Simulation summary

Within r2SCAN+U, Sr2FeMoO6 (strontium iron molybdenum oxide) (C2/m) is found to have an average volume per atom of 12.5 Å3/atom. Experimentally, Sr2FeMoO6 (I4/mmm) has a volume of 12.28 Å³/atom (diffraction).